1. sodium magnesium neptunium bromide (NaMgNpBr₆) (space group P3̄1c): HSE06 computed minimum direct energy gap 3.78 eV
2. ZnBaOSe (space group Cmcm): HSE06 computed minimum direct energy gap 3.00 eV, computed band gap with SOC 2.97 eV
3. zinc metavanadate (space group Amm2): r2SCAN computed minimum direct energy gap 1.96 eV [experiment: ZnV2O6 (C2/m): smallest direct gap = 2.6 eV (powder, diffuse reflectance)]
4. barium strontium indium arsenide (Ba₂SrIn₂As₄) (space group C2/m): HSE06 computed minimum direct energy gap 0.80 eV, computed band gap with SOC 0.72 eV
5. calcium chromium tantalum nitride (Ca₃CrTa₃N₈) (space group R3̄m): r2SCAN computed minimum direct energy gap 0.41 eV, computed band gap with SOC 0.25 eV
6. LiMo2O3(PO4)2 (space group P21/m): HSE06 computed minimum direct energy gap 1.77 eV
7. barium yttrium molybdenum oxide (Ba₃Y₂MoO₉) (space group P3̄m1): HSE06 computed minimum direct energy gap 3.24 eV, computed band gap with SOC 3.15 eV
8. Rb2SrV4O12 (space group P4/nbm): HSE06 computed minimum direct energy gap 4.41 eV, computed band gap with SOC 4.41 eV